{"compound": "YNi2Si2", "space_group": "I4/mmm", "system": "uniaxial strain ε = +0.8% along [100]", "method": "PET-OMat-S (machine-learned potential)", "atomic volume [Å3/atom]": 15.0, "experiment": "unstrained YNi2Si2 (I4/mmm): volume 14.97 Å³/atom (diffraction)"}